First-principles data

According to PBE+D3, Ca₂CuO₃ (Immm, orthorhombic) has a speed of sound for longitudinal waves of 6.97 km s⁻¹, a shear wave velocity of 3.95 km s⁻¹ and a ΘD of 554 K. Measurements on it find a Debye temperature of 513 K (polycrystal, calorimetric, heat capacity fit).